Calculated properties

## PdCd7 (Pmm2)
PET-OMAD-S (machine-learned potential) results
polycrystalline shear modulus in the Voigt-Reuss-Hill approximation: 24.44 GPa
Hill-averaged Young's modulus: 65.87 GPa

## wurtzite gallium monoarsenide (P63mc)
DFT (LDA) results
polycrystalline shear modulus in the Voigt-Reuss-Hill approximation: 44.33 GPa
Hill-averaged Young's modulus: 110.7 GPa
experiment: GaAs (F-43m): shear modulus = 46.6 GPa, Young's modulus = 117 GPa

## AlInO3 (R3c)
DFT-PBE results
polycrystalline shear modulus in the Voigt-Reuss-Hill approximation: 94.08 GPa
Hill-averaged Young's modulus: 237.8 GPa
elastic stiffness constant C11: 350.9 GPa
elastic stiffness constant C12: 143.4 GPa
elastic stiffness constant C13: 81.40 GPa

## Co4NbTi (F-43m)
MACE-MPA-0 (machine-learned potential) results
polycrystalline shear modulus in the Voigt-Reuss-Hill approximation: 66.99 GPa
Hill-averaged Young's modulus: 181.1 GPa
elastic stiffness constant C11: 278.5 GPa
elastic stiffness constant C12: 165.1 GPa
elastic stiffness constant C44: 74.89 GPa
Hill-averaged Poisson ratio: 0.351

## AlLuSc2O6 (P-6m2)
MACE-MPA-0 (machine-learned potential) results
polycrystalline shear modulus in the Voigt-Reuss-Hill approximation: 65.16 GPa
Hill-averaged Young's modulus: 172.1 GPa
elastic stiffness constant C11: 247.9 GPa
elastic stiffness constant C12: 159.4 GPa
elastic stiffness constant C13: 101.7 GPa
elastic stiffness constant C33: 231.1 GPa

## CuAgMg (Imma)
EAM (force field) results
polycrystalline shear modulus in the Voigt-Reuss-Hill approximation: 27.47 GPa
Hill-averaged Young's modulus: 74.12 GPa
Hill-averaged Poisson ratio: 0.349
longitudinal acoustic velocity (polycrystalline average): 4.370 km/s
polycrystalline shear wave velocity: 2.105 km/s
elastic-constant Debye temperature T_D: 271.5 K

## MgO (Fm-3m)
MACE-MPA-0 (machine-learned potential) results
polycrystalline shear modulus in the Voigt-Reuss-Hill approximation: 114.3 GPa
Hill-averaged Young's modulus: 272.7 GPa
elastic stiffness constant C11: 265.5 GPa
elastic stiffness constant C12: 88.88 GPa
elastic stiffness constant C44: 135.9 GPa
experiment: shear modulus = 132 GPa (periclase, 298 K, polycrystalline average), Young's modulus = 332 GPa (Kodak Irtran 5), C11 = 297.1 GPa (rocksalt, single crystal, Brillouin scattering), C12 = 92 GPa (cubic, single crystal, 298 K), C44 = 148 GPa (single crystal, 293 K, ultrasonic)

## zinc-blende carborundum
GFN1-xTB (tight binding) results
polycrystalline shear modulus in the Voigt-Reuss-Hill approximation: 137.3 GPa
Hill-averaged Young's modulus: 336.7 GPa
elastic stiffness constant C11: 330.1 GPa
elastic stiffness constant C12: 141.9 GPa
elastic stiffness constant C44: 176.9 GPa
Hill-averaged Poisson ratio: 0.226
experiment: shear modulus = 192 GPa (zinc blende (3C, beta), quoted earlier experiment), Young's modulus = 440 GPa (3C), C11 = 390 GPa (cubic), C12 = 142 GPa (β, single crystal, 298 K), C44 = 236 GPa, Poisson's ratio = 0.16 (β, cubic, polycrystal, chemical vapor deposited)

## VPtGeSi (Pm)
PET-OMat-S (machine-learned potential) results
polycrystalline shear modulus in the Voigt-Reuss-Hill approximation: 63.85 GPa
Hill-averaged Young's modulus: 167.2 GPa

## PbSi3C4 (Cm)
PET-MAD-S 1.6 (machine-learned potential) results
polycrystalline shear modulus in the Voigt-Reuss-Hill approximation: 126.2 GPa
Hill-averaged Young's modulus: 306.0 GPa
Hill-averaged Poisson ratio: 0.213
longitudinal acoustic velocity (polycrystalline average): 7.738 km/s
polycrystalline shear wave velocity: 4.675 km/s
elastic-constant Debye temperature T_D: 668.3 K

## W3NbO8 (Cm)
MACE-MPA-0 (machine-learned potential) results
polycrystalline shear modulus in the Voigt-Reuss-Hill approximation: 36.57 GPa
Hill-averaged Young's modulus: 99.78 GPa
Hill-averaged Poisson ratio: 0.364
longitudinal acoustic velocity (polycrystalline average): 4.873 km/s
polycrystalline shear wave velocity: 2.251 km/s
elastic-constant Debye temperature T_D: 307.4 K

## Hf3S4Se2 (P-3m1)
SevenNet-0+D3(BJ) (machine-learned potential) results
polycrystalline shear modulus in the Voigt-Reuss-Hill approximation: 24.82 GPa
Hill-averaged Young's modulus: 62.52 GPa
elastic stiffness constant C11: 122.3 GPa
elastic stiffness constant C12: 35.86 GPa
elastic stiffness constant C13: 17.67 GPa
elastic stiffness constant C33: 48.48 GPa

## GaIn2N3 (I4/mmm)
PET-OMat-S (machine-learned potential) results
polycrystalline shear modulus in the Voigt-Reuss-Hill approximation: 96.36 GPa
Hill-averaged Young's modulus: 242.5 GPa
elastic stiffness constant C11: 323.3 GPa
elastic stiffness constant C12: 59.57 GPa
elastic stiffness constant C13: 125.3 GPa
elastic stiffness constant C33: 238.2 GPa

## InScO3 (R3c)
SevenNet-l3i5 (machine-learned potential) results
polycrystalline shear modulus in the Voigt-Reuss-Hill approximation: 64.54 GPa
Hill-averaged Young's modulus: 170.7 GPa
elastic stiffness constant C11: 265.9 GPa
elastic stiffness constant C12: 137.2 GPa
elastic stiffness constant C13: 110.3 GPa
elastic stiffness constant C33: 211.1 GPa

## GaLuGe (P-6m2)
MACE-MPA-0 (machine-learned potential) results
polycrystalline shear modulus in the Voigt-Reuss-Hill approximation: 32.17 GPa
Hill-averaged Young's modulus: 84.44 GPa
elastic stiffness constant C11: 103.7 GPa
elastic stiffness constant C12: 67.27 GPa
elastic stiffness constant C13: 50.28 GPa
elastic stiffness constant C33: 133.1 GPa

## Al2WTi (Cmmm)
EAM (force field) results
polycrystalline shear modulus in the Voigt-Reuss-Hill approximation: 24.56 GPa
Hill-averaged Young's modulus: 68.86 GPa
Hill-averaged Poisson ratio: 0.402
longitudinal acoustic velocity (polycrystalline average): 4.690 km/s
polycrystalline shear wave velocity: 1.898 km/s
elastic-constant Debye temperature T_D: 246.9 K